Simulation summary

| compound | space group | system | theory | remark | result | measured |
|---|---|---|---|---|---|---|
| Zr3SSe4Te | P3m1 | As_S, substituted fraction x = 1/4 | r2SCAN+rVV10 | doubtful: the average over energy may be far from the value at the Fermi level itself, and can even change the other way | density of states within about 0.4 eV of the Fermi level 0.125 states/eV per atom | - |
| BiSrO2Cl | P21/m | neutral Cl_i, 30-atom supercell | DD-RSH-CAM | - | computed widest gap near the Fermi level 3.572 eV; computed gap between filled and empty levels 2.333 eV; net spin moment of the cell 1 μB; largest spin moment on one atom 0.230 μB | undoped BiSrO2Cl (Cmcm): band gap = 3.5 eV (powder) |
| Ni4TaZrSi4 | Cmmm | - | PET-OMat-S (machine-learned potential) | - | bulk modulus 181 GPa | - |
| Co3Ga2Ge2 | Immm | - | PBEsol | - | density of states within about 0.4 eV of the Fermi level 0.567 states/eV per atom; shear modulus (Hill average) 72.91 GPa; Young's modulus (Hill average) 190.1 GPa; Poisson's ratio (Hill average) 0.303 | - |